{"formula": "H2MnNiO4", "sg": "C2/m", "xc": "r2SCAN+rVV10", "maximum atomic magnetic moment μ_max [μ_B]": 2.54, "net magnetization [T]": 0.00, "energy of the lowest non-ferromagnetic order relative to the ferromagnetic state [meV per magnetic atom]": -35.2}
{"formula": "BaCo2O5Sr", "sg": "P4/mbm", "xc": "PBE+U", "calculated energy gap [eV]": 1.50}
{"formula": "NpCoB4", "sg": "P6/mmm", "xc": "r2SCAN", "calculated energy gap [eV]": 0.00}
{"formula": "C7Ir3Mn2N7", "sg": "Cm", "xc": "r2SCAN", "maximum atomic magnetic moment μ_max [μ_B]": 3.91, "net magnetization [T]": 0.00, "absolute spin polarisation at the Fermi level [%]": 0.0, "energy of the lowest non-ferromagnetic order relative to the ferromagnetic state [meV per magnetic atom]": -34.8}
{"formula": "YIrSbO", "sg": "P4/nmm", "xc": "r2SCAN", "mean atomic volume [A^3/atom]": 18.4}
{"formula": "CrMoO4", "sg": "Cmmm", "case": "start: HSE06", "xc": "DFT (HSE06)", "energy gap Eg of the HSE06 starting point for one-shot GW [eV]": 0.83}
{"formula": "β-lithium orthovanadate", "xc": "an optimally tuned hybrid (PBE-based)", "calculated Eg^dir − Eg (optimally tuned hybrid) [eV]": 0.07, "tuned fraction of short-range exact exchange [%]": 25.7, "position variance ⟨r²⟩ − ⟨r⟩² of the tuning Wannier function [Å²]": 0.99}
{"formula": "Hf3N4U", "sg": "I4/mmm", "xc": "r2SCAN", "mass density [g/cm^3]": 14.03, "energy relative to competing phases [meV/atom]": 102, "cohesive energy Ec [eV atom⁻¹]": 7.22, "total density of states (TDOS) at EF [per eV per atom]": 0.49}
{"formula": "YAgS2", "sg": "R-3m", "xc": "r2SCAN+rVV10", "mean atomic volume [A^3/atom]": 21.1}
{"formula": "lithium metaphosphate", "sg": "I-42d", "xc": "HSE06", "total magnetic moment per atom [μB per atom]": 0.00}
{"formula": "Ni2Sc2Sn", "sg": "P4/mbm", "case": "compare: mixture", "xc": "BEEF-vdW", "BEEF-vdW formation energy [eV atom⁻¹]": -0.606, "standard deviation σ_BEEF of the formation energy E_f [eV atom⁻¹]": 0.067, "ensemble spread of the energy of decomposition into competing phases [meV/atom]": 39, "proportion of ensemble members predicting it to be more stable than the competing-phase mixture [%]": 81}
{"formula": "Sc5As3P", "sg": "P63/mcm", "xc": "r2SCAN", "formation energy from the elements [eV atom⁻¹]": -1.31}
{"formula": "Ta5V16Zr3", "sg": "P-43m", "xc": "r2SCAN", "formation energy from the elements [eV atom⁻¹]": -0.02}
{"formula": "lithium aluminum oxide", "sg": "C2/m", "xc": "r2SCAN", "total magnetic moment per atom [μB per atom]": 0.00}
{"formula": "sodium hydrogen difluoride", "sg": "Fdd2", "xc": "PBE", "formation energy from the elements [eV atom⁻¹]": -2.22, "expt.": "NaHF2 (R-3m): formation enthalpy = -920.5 kJ/mol (298.15 K, evaluated thermochemical table)"}
{"formula": "F6KMg2Tl", "sg": "Fm-3m", "xc": "HSE06", "total magnetic moment per atom [μB per atom]": 0.00}
{"formula": "KVO(BO3)", "sg": "P-6", "xc": "r2SCAN", "total magnetic moment per atom [μB per atom]": 0.00}
{"formula": "O7Pb2Rb4Ti3", "sg": "P-1", "case": "spin polarization neglected", "xc": "r2SCAN+rVV10", "mass density [g/cm^3]": 4.60, "cohesive energy Ec [eV atom⁻¹]": 5.12}
{"formula": "1T-hafnium disulfide", "sg": "P-3m1", "xc": "vdW-DF3-opt2", "mass density [g/cm^3]": 6.14, "expt.": "density = 6.03 g/cm³"}
{"formula": "Cs8Fe2O3Te4", "sg": "P-3m1", "xc": "r2SCAN+rVV10", "calculated direct gap Eg^dir [eV]": 1.39}
{"formula": "manganese(III) fluoride", "sg": "C2/c", "case": "element: Mn", "xc": "r2SCAN+U (U by linear response)", "r2SCAN bandgap with only the r2SCAN-derived Hubbard U [eV]": 1.93}
{"formula": "KZrTe2", "sg": "R3m", "xc": "r2SCAN+rVV10", "total magnetic moment per atom [μB per atom]": 0.00}
{"formula": "CuAuI2", "sg": "Cmme", "xc": "r2SCAN", "total magnetic moment per atom [μB per atom]": 0.00}
{"formula": "FeSiZr", "sg": "Pnma", "xc": "r2SCAN", "maximum atomic magnetic moment μ_max [μ_B]": 2.35, "net magnetization [T]": 0.51, "absolute spin polarisation at the Fermi level [%]": 45, "energy of the lowest non-ferromagnetic order relative to the ferromagnetic state [meV per magnetic atom]": 26}
{"formula": "AgCsH2", "sg": "I-42d", "xc": "DD-RSH-CAM with spin-orbit coupling", "calculated energy gap [eV]": 4.35}
{"formula": "CoNa4O4", "sg": "P-1", "xc": "r2SCAN", "formation energy from the elements [eV atom⁻¹]": -1.52}
{"formula": "PtAuPb", "sg": "Cmcm", "xc": "r2SCAN", "total magnetic moment per atom [μB per atom]": 0.00}
{"formula": "half-Heusler MnNiSb", "sg": "F-43m", "xc": "r2SCAN", "K0 [GPa]": 111}
{"formula": "Bi3CuZr5", "sg": "P6_3/mcm", "xc": "r2SCAN", "mass density [g/cm^3]": 9.66, "energy relative to competing phases [meV/atom]": -78, "cohesive energy Ec [eV atom⁻¹]": 4.84, "total density of states (TDOS) at EF [per eV per atom]": 0.50}
{"formula": "BeRb2Te2", "sg": "Ibam", "xc": "r2SCAN", "formation energy from the elements [eV atom⁻¹]": -0.97}
{"formula": "copper indium sulfide", "sg": "Pna2_1", "xc": "r2SCAN+rVV10", "total magnetic moment per atom [μB per atom]": 0.00}
{"formula": "B16BaCa3O28", "sg": "Pm", "xc": "r2SCAN", "mean atomic volume [A^3/atom]": 8.3}